First-principles data

Compound	Space group	Method	Volume [Å³ per atom]	measured
Cu2MgSiTe4	R-3m	r²SCAN+rVV10	22.4	-
Nb3C3Sb	Pmmm	r2SCAN meta-GGA	15.7	-
CoRh2Te6	C2/m	r²SCAN+rVV10	23.4	-
Li12AgTi5Si6O29	Cmm2	r2SCAN meta-GGA	10.4	-
Co2BeB	P-6m2	r2SCAN meta-GGA	8.7	-
SrCdAlF7	C2/m	r2SCAN meta-GGA	12.6	-
AlPO4	P-1	r2SCAN meta-GGA	12.1	AlPO4 (P3221): volume = 12.88 Å³/atom (298 K, diffraction)
Ta4CuC	Cm	r2SCAN meta-GGA	14.9	-